DFT results

Crystal & Symmetry & System & Method & Remark & Result & experiment \\
\hline
ZnHfO3 & R3c & - & DFT (PBE) & - & G_VRH 77.23 GPa; VRH-averaged elastic modulus E 200.3 GPa; C11 288.3 GPa; C12 127.2 GPa; C13 105.6 GPa; C33 237.8 GPa & - \\
monoclinic ZrSn3S8 & P2/m, monoclinic & 2D sheet, thickness of 2 layers & r²SCAN+rVV10 & - & electron affinity 5.89 eV & - \\
Y3SiN4Br & P-43m & Sc substituting for Y, 1 in 12 & DFT (PBE) & - & a 5.226 Å; mean distance between the dopant and its 6 nearest neighbours 2.417 Å; relative change in mean atomic volume -1.174 % & - \\
tetragonal Zr2Fe & I4/mcm, tetragonal & (101) facet, film thickness 4.2 Å & r2SCAN meta-GGA & - & WF 3.64 eV & - \\
trigonal CdSiS3 & P3m1, trigonal & 2D sheet, number of layers: 1 & PBE+D3(BJ) & - & energy of cleavage 0.41 J m-2 & - \\
trigonal Sc2VN3 & P-3m1, trigonal & (10-10) facet, film thickness 5.2 Å & DFT-LDA & - & mean NN distance 1.967 Å; extent of the slab's atomic coordinates along the surface normal 4.073 Å; minimum distance between any two atoms 1.827 Å & - \\
hexagonal ordered W0.25Mo0.75S2 & P-6m2, hexagonal & - & DFT (PBE) & - & computed largest E_g near the Fermi energy 0.904 eV; computed E_gap (HOMO-LUMO) 0.904 eV & - \\
cubic CdO (cadmium oxide) & Fm-3m, cubic & phosphorus on the oxygen site, substituted fraction x = 1/16 & vdW-DF-C09 & - & density of states N(E) averaged over approximately E_F ± 0.4 eV 0.170 states/eV per atom & - \\
NbSSe & - & bromine on the selenium site in a sheet, 25% Br-doped & RPBE & - & density of states N(E) averaged over approximately E_F ± 0.4 eV 0.529 states/eV per atom & - \\
monoclinic ordered InP0.6Sb0.4 & Cm, monoclinic & neutral phosphorus vacancy (site 3 of 3), 30-atom supercell, elemental reference states & r2SCAN meta-GGA & - & ΔE_f 2.78 eV & - \\
rhombohedral Cu3TeS3Cl & R3m, rhombohedral & selenium on the chlorine site, doped at 1 in 4, biaxially strained by +0.8% in the (0001) plane & DFT (PBE) & - & a 7.497 Å; c-axis length 10.24 Å; mean distance between the dopant and its 3 nearest neighbours 2.386 Å; relative change in mean atomic volume -0.219 % & - \\
Sn5Ge7 & C2 & neutral Ge vacancy (site 1 of 4), 24-atom cell, Sn-rich & PET-MAD-S 1.6 (machine-learned potential) & - & ΔE_f 1.38 eV & - \\
MnRuP2 & Pmc21 & (010) surface, 6.1 Å film & r²SCAN+rVV10 & - & magnetization M 0.67 μ_B/atom & - \\
rhombohedral MoSTe & R3m, rhombohedral & 2D sheet, thickness of 2 layers & PBE+D3(BJ) & doubtful & electron affinity 3.29 eV & - \\
hexagonal RbTiPBr2 & P-6m2, hexagonal & neutral copper interstitial defect, 35 atoms per supercell & DFT-LDA & - & density of states N(E) averaged over approximately E_F ± 0.4 eV 0.322 states/eV per atom & - \\
GaN (gallium nitride) & - & (10-10) facet, film thickness 11.0 Å & PBEsol+D3 & - & electron affinity 4.41 eV & electron affinity 4.06 eV ((10-10) face, scanning tunnelling spectroscopy in vacuum) \\
hexagonal AuAg3 & P63/mmc, hexagonal & (0001) facet, film thickness 9.6 Å & WC & doubtful & density of states N(E) averaged over approximately E_F ± 0.2 eV 0.194 states/eV per atom & - \\
ZrSnS4 & - & 2D sheet & DFT (PBEsol) & - & ionization potential (IP) 6.50 eV & - \\
1T-hafnium diselenide & - & - & PBE+D3(BJ) & - & E_f -1.34 eV per atom & - \\
tetragonal GeO (germanium monoxide) & P4/nmm, tetragonal & 2D sheet, number of layers: 1 & r²SCAN+rVV10 & - & mean NN distance 2.059 Å; separation of the outermost nuclei along the surface normal 2.117 Å; a 3.533 Å & - \\
Ru (ruthenium) & - & slab cut parallel to the (111) plane, about 11 Å thick, with rhodium in place of the outermost ruthenium & DFT (PBEsol) & - & mean NN distance 2.636 Å; separation of the outermost nuclei along the surface normal 8.589 Å; nearest-neighbor distance between a substituted site and the rest of the film 2.632 Å & - \\
monoclinic ordered Ga0.5Al0.5N & Cm, monoclinic & (010) facet, film thickness 7.9 Å & HSE06@PBE & - & electron affinity 3.27 eV & - \\
r-boron nitride & R3m, rhombohedral & 2D sheet, thickness of 4 layers & rev-vdW-DF2 & doubtful & electron affinity 2.03 eV & BN (cubic, F-43m): electron affinity -0.3 eV \\
monoclinic ZrAsPS6 & Pm, monoclinic & - & DFT (PBE) & - & mean atomic volume 27.2 A^3/atom & - \\